HSE06, as a correction to r2SCAN+rVV10 gives NbCoSn(110) (space group F-43m) a HSE06 depth of the valence band maximum below the vacuum level of 4.98 eV and an EA (HSE06, most stable surface) of 3.52 eV.
HSE predicts that LiCd2InS4 (space group I-42m) has an enthalpy of formation of -0.92 eV per atom.
r²SCAN predicts that Fe_i in Ba4HfO6 (space group R-3c) has a binding energy of a single interstitial Fe atom of -2.95 eV, a relaxation volume of one Fe interstitial of 26.6 Å³ and a difference in total cell magnetic moment (with minus without one interstitial Fe atom) of 2 μB.
evGW0 from r2SCAN gives ZnGaAlO4 (space group Imma) a minimum direct band gap (evGW0) of 6.45 eV.
the single-layer tool (HSE06, on r2SCAN+D4's structure) predicts that Sb2Se2S (space group R-3m) has an E_g (HSE06, freestanding monolayer) of 1.03 eV.
r²SCAN predicts that Ca5Ni2Sb(001) (space group I4/mcm) (nonmagnetic calculation) has a γ_surf of 0.64 J m-2.
Experiment gives Mn3TeO6 (R-3) a volume of 12.11 Å³/atom (293 K, diffraction). r²SCAN predicts that Mn3TeO6 (space group R-3) has a volume of 12.0 Å³ per atom.
r²SCAN gives Na2ZnSi2O6 (space group Fdd2) an enthalpy of formation of -2.55 eV per atom.